Simulation summary

Task: estimate the PBEsol+DMFT at 600 K, paramagnetic result for molybdenum mononitride [No. 194].
Answer: correlation-induced mass enhancement calculated with DMFT 1.12, Sommerfeld coefficient γ per formula unit from DMFT 1.9 mJ/(mol K²), instantaneous local moment from dynamical mean-field theory 1.67 μB, local magnetic moment at long times in dynamical mean-field theory 0.08 μB and DMFT-calculated electronic gap of the paramagnet 0.0 eV
Measurements on MoN (phase not stated) find a band gap of 0 eV (a metal, no gap).

Task: estimate the PBEsol+DMFT at 600 K, paramagnetic result for Sr6Nb7O21 [No. 148].
Answer: correlation-induced mass enhancement calculated with DMFT 1.18, Sommerfeld coefficient γ per formula unit from DMFT 25.7 mJ/(mol K²), largest instantaneous local magnetic moment along one axis from DMFT 1.45 μB, maximum persistent local magnetic moment along one axis in the paramagnetic state (DMFT) 0.12 μB and DMFT-calculated electronic gap of the paramagnet 0.0 eV

Q: What does PBEsol+DMFT at 600 K, paramagnetic give for Ba4Nb3O10 [No. 139]?
A: The correlation-induced mass enhancement calculated with DMFT is 1.28, the Sommerfeld coefficient γ per formula unit from DMFT is 16.3 mJ/(mol K²), the largest instantaneous local magnetic moment along one axis from DMFT is 1.49 μB, the maximum persistent local magnetic moment along one axis in the paramagnetic state (DMFT) is 0.27 μB and the DMFT-calculated electronic gap of the paramagnet is 0.0 eV.

Task: estimate the PBEsol+DMFT at 600 K, paramagnetic result for Li4Mo3O8 [No. 5].
Answer: correlation-induced mass enhancement calculated with DMFT 1.55, Sommerfeld coefficient γ per formula unit from DMFT 21.3 mJ/(mol K²), largest instantaneous local magnetic moment along one axis from DMFT 1.78 μB, maximum persistent local magnetic moment along one axis in the paramagnetic state (DMFT) 0.63 μB and computed energy gap of the paramagnetic state from dynamical mean-field theory 0.0 eV

Task: estimate the PBEsol+DMFT at 600 K, paramagnetic result for Sr3Ti2O6 [No. 139].
Answer: correlation-induced mass enhancement calculated with DMFT 1.35, Sommerfeld coefficient γ per formula unit from DMFT 12.8 mJ/(mol K²), instantaneous local moment from dynamical mean-field theory 1.315 μB, local magnetic moment at long times in dynamical mean-field theory 0.22 μB and DMFT-calculated electronic gap of the paramagnet 0.0 eV

Q: What does PBEsol+DMFT at 600 K, paramagnetic give for La2RuN3 [Immm]?
A: The correlation-induced mass enhancement calculated with DMFT is 1.43, the Sommerfeld coefficient γ per formula unit from DMFT is 15.4 mJ/(mol K²), the instantaneous local moment from dynamical mean-field theory is 1.692 μB, the local magnetic moment at long times in dynamical mean-field theory is 0.53 μB and the DMFT-calculated electronic gap of the paramagnet is 0.0 eV.

Task: estimate the PBEsol+DMFT at 600 K, paramagnetic result for α-Sr2CrO4 [I4/mmm].
Answer: correlation-induced mass enhancement calculated with DMFT 3.48, Sommerfeld coefficient γ per formula unit from DMFT 44.2 mJ/(mol K²), largest instantaneous local magnetic moment along one axis from DMFT 2.31 μB, maximum persistent local magnetic moment along one axis in the paramagnetic state (DMFT) 1.82 μB and DMFT-calculated electronic gap of the paramagnet 0.0 eV
When Sr2CrO4 (I4/mmm) is measured, the band gap is 0.3 eV (film, in-plane optical conductivity).